Computed values

compound	space group	case	functional	remark	result	experiment
CsCl-type LiHg	-	under uniaxial strain of +0.75% in the [110] direction	rVV10	-	density of electronic states g(E) within roughly 0.2 eV on either side of the Fermi level 0.324 states/eV per atom; Fermi velocity averaged over the Fermi surface 11.36 10⁵ m/s; E_strained − E_unstrained 0.091 meV atom⁻¹; longitudinal stress in uniaxial tension (+) or compression (−) 0.182 GPa	-
MgAl	R-3m, #166	under uniaxial strain of +1.5% in the [1-100] direction, other dimensions fixed	AM05	-	density of electronic states g(E) within roughly 0.2 eV on either side of the Fermi level 0.414 states/eV per atom; Fermi velocity averaged over the Fermi surface 11.78 10⁵ m/s	-
RhHgPb4	I422, #97	under uniaxial strain of +1.5% in the [100] direction	GGA-PBEsol	-	density of electronic states g(E) within roughly 0.2 eV on either side of the Fermi level 0.583 states/eV per atom	-
SbTaP2I2	P-6m2, #187	-	rev-vdW-DF2	-	density of electronic states g(E) within roughly 0.2 eV on either side of the Fermi level 0.463 states/eV per atom	-
HfVO4	I-4m2	-	GGA-PBEsol	-	density of electronic states g(E) within roughly 0.2 eV on either side of the Fermi level 0.559 states/eV per atom; spin polarization near the Fermi level 95.41 %; maximum site-projected spin moment 0.986 μ_B; ΔE (vs. P21/c phase) 18.43 meV atom⁻¹	-
MnFePd6	Fm-3m, #225	same cell size and shape as MnFeNi6	GGA-PBE	-	density of electronic states g(E) within roughly 0.2 eV on either side of the Fermi level 1.182 states/eV per atom; maximum site-projected spin moment 3.556 μ_B	-
WCrS6	P4/mmm, #123	-	GGA-PBE	-	density of electronic states g(E) within roughly 0.2 eV on either side of the Fermi level 0.935 states/eV per atom; spin polarization near the Fermi level 38.66 %; maximum site-projected spin moment 1.794 μ_B	-
Ni3Cu3Sn2	Pm	-3% uniaxial strain along [100]	WC	-	density of electronic states g(E) within roughly 0.2 eV on either side of the Fermi level 0.491 states/eV per atom	-
ZrAg5Sn2	Pmm2, #25	-1% biaxial strain parallel to (100)	LDA	-	density of electronic states g(E) within roughly 0.2 eV on either side of the Fermi level 0.421 states/eV per atom; E_strained − E_unstrained 2.047 meV atom⁻¹; average of the two in-plane principal stresses (tension taken as positive) -1.883 GPa	-
Sn4Ge3	C2/m, #12	-2.4% biaxial strain parallel to (010)	GGA-PBE	-	density of electronic states g(E) within roughly 0.2 eV on either side of the Fermi level 0.464 states/eV per atom; average of the two in-plane principal stresses (tension taken as positive) -0.984 GPa	-
fluorite-type LaH2	Fm-3m, #225	-	GGA-PBEsol	-	density of electronic states g(E) within roughly 0.2 eV on either side of the Fermi level 0.314 states/eV per atom; Fermi velocity averaged over the Fermi surface 5.124 10⁵ m/s; G_Hill 32.66 GPa; Young's modulus E in the Hill approximation 84.27 GPa; elastic constant C11 91.59 GPa; elastic constant C12 54.68 GPa	-
Fe2P	Fm-3m, #225	same cell size and shape as Ir2P	GGA-PBEsol	-	density of electronic states g(E) within roughly 0.2 eV on either side of the Fermi level 1.492 states/eV per atom; Fermi velocity averaged over the Fermi surface 2.190 10⁵ m/s; spin polarization near the Fermi level -74.04 %; maximum site-projected spin moment 1.386 μ_B; direction-averaged Drude plasma frequency 4.356 eV; ρ × λ (directional average) 7.823 10⁻¹⁶ Ω m²	unstrained Fe2P (P-62m): ordered moment = 1.7 μB (single crystal, for Fe, 77 K, polarized neutron diffraction at liquid-nitrogen temperature)
L12 Ag3In	-	-	rSCAN	-	density of electronic states g(E) within roughly 0.2 eV on either side of the Fermi level 0.286 states/eV per atom; Fermi velocity averaged over the Fermi surface 13.02 10⁵ m/s	-
Pt3Cd3Pb2	Pmm2, #25	-	GGA-PBE	doubtful	density of electronic states g(E) within roughly 0.2 eV on either side of the Fermi level 0.384 states/eV per atom	-
AuCuSn2	P-3m1	-	GGA-PBEsol	-	density of electronic states g(E) within roughly 0.2 eV on either side of the Fermi level 0.325 states/eV per atom; Fermi velocity averaged over the Fermi surface 11.52 10⁵ m/s	-
TaSiC2	R3m, #160	-	PBE+SOC	-	density of electronic states g(E) within roughly 0.2 eV on either side of the Fermi level 0.379 states/eV per atom; Fermi velocity averaged over the Fermi surface 3.713 10⁵ m/s	-